DFT results

optB88-vdW run on trigonal S2Se4Zr3 (P-3m1, trigonal), lattice parameters set to Pt3S2Se4 values finished: density of states within about 0.2 eV of the Fermi level = 0.174 states/eV per atom
DFT-HSE06 run on orthorhombic As3B2In (Imm2, orthorhombic) finished: theoretical band gap = 0.70 eV
r2SCAN+D3(BJ)-ATM run on Zn4TaNbN6 (Cm) finished: mean electronic relative permittivity = 6.654, long-wavelength refractive index (mean over directions) = 2.580
DFT-r2SCAN run on monoclinic AuCl2IK2Rb2 (P2/m, monoclinic) finished: formation energy = -1.61 eV per atom
MACE-MPA-0 (machine-learned potential) run on rhombohedral N2Nb3 (R-3c, rhombohedral) finished: volume = 12.6 Å³ per atom
DFT-HSE06 run on trigonal H6LiNa2Rh (P-3m1, trigonal), biaxial ε_∥ = +1.6%, (0001) plane (remark: without LO-TO splitting) finished: highest zone-center phonon frequency = 1928 cm⁻¹
CAM-B3LYP run on CaSnO3 (R-3), -3% uniaxial strain along [11-20], other dimensions held finished: theoretical smallest direct gap = 8.468 eV, energy relative to the unstrained cell = 10.25 meV/atom, uniaxial stress, positive in tension = -8.278 GPa
DFT-PBEsol run on tetragonal AgY2Zr2 (I4/mmm, tetragonal) finished: elastic constant C33 = 101.5 GPa, elastic constant C44 = 49.46 GPa, Poisson's ratio (Hill average) = 0.305, longitudinal speed of sound in a polycrystal = 4.271 km/s, transverse speed of sound in a polycrystal = 2.262 km/s, elastic Debye temperature = 261.2 K
DFT-PBEsol run on NbCrN (P4/nmm), +2% uniaxial strain along [001] (remark: without LO-TO splitting) finished: highest zone-center phonon frequency = 582 cm⁻¹
PET-OMat-S (machine-learned potential) run on orthorhombic Sn4Ta3V (Amm2, orthorhombic) finished: transverse speed of sound in a polycrystal = 1.796 km/s, elastic Debye temperature = 213.7 K
DFT-r2SCAN run on trigonal CoNi3Pd2 (P3m1, trigonal) finished: density = 10.11 g/cm³, mean distance to the nearest neighbour = 2.500 Å, lattice constant a = 2.602 Å, lattice constant c = 12.55 Å, mean distance from the Pd site to its 12 nearest neighbours = 2.667 Å
DFT-r2SCAN run on Pd9Al2Cd (P-3m1) finished: volume = 15.0 Å³ per atom
DFT-r2SCAN run on trigonal Co2P2Zr (P-3m1, trigonal) (remark: without LO-TO splitting) finished: highest zone-center phonon frequency = 406 cm⁻¹
DFT-HSE06 run on rhombohedral BBe2F2KO3 (R32, rhombohedral) finished: volume = 12.1 Å³ per atom [expt.: volume = 11.78 Å³/atom (diffraction)]
DFT-r2SCAN run on La3LuO6 (P3m1), +2.4% uniaxial strain along [0001] finished: mean transverse strain = -0.580 %
HSEsol run on rhombohedral BSeTa (R-3m, rhombohedral) finished: theoretical band gap = 0.00 eV